First-principles data

* cubic Cs2AgIrCl6 (space group Fm-3m, #225): PBEsol calculated minimum vertical band gap 0.454 eV
* cubic CaGeTe2 (space group Fd-3m, #227): PBEsol average volume per atom 29 Å³/atom
* hexagonal Zr3PtNiCuAl3 (space group P-6, #174): MACE-MPA-0 (machine-learned potential) C44 76.94 GPa, Poisson's ratio (Voigt–Reuss–Hill average) 0.332, polycrystalline longitudinal sound velocity 5.158 km/s, polycrystalline shear wave velocity 2.588 km/s, elastic Debye temperature θD 337.0 K
* Fe14CoCd (space group Cmmm): PBEsol volumetric mass density 8.644 g/cc, mean nearest-neighbour distance 2.420 Å, a-axis length 5.687 Å, b-axis length 8.055 Å, c-axis lattice parameter 7.995 Å, average Cd-site bond length (14 nearest neighbors) 2.650 Å
* tetragonal BaGa2HfO6 (space group P4/mmm, #123): r2SCAN mh* (harmonic average over directions) 1.209 m0
* C12H8AgN5O3 (space group C2), at 1 GPa: HSE06+D3(BJ) calculated bandgap energy 3.2 eV
* CaBiPO6 (space group P312): revTPSS calculated bandgap energy 1.8 eV
* orthorhombic BaGa2B2O7 (space group Cmcm, #63): PBEsol average volume per atom 12 Å³/atom; vs measured: volume = 12.36 Å³/atom (diffraction)